[vdW-DF-cx] Er (P63/mmc, No. 194): isotropic shear modulus = 30.6 GPa, isotropic modulus of elasticity E = 75.3 GPa, orientation-averaged Poisson's ratio = 0.230, single-crystal elastic constant C11 = 85.1 GPa, single-crystal elastic constant C12 = 24.7 GPa, single-crystal elastic constant C13 = 25.9 GPa; vs experiment: shear modulus 28.3 GPa (CRC handbook value), Young's modulus 74 GPa, Poisson's ratio 0.24 (298 K), C11 84.1 GPa (hexagonal, single crystal, 298 K), C12 30.5 GPa (hcp, single crystal, 298 K, adiabatic), C13 22.7 GPa (hcp, single crystal, 298 K)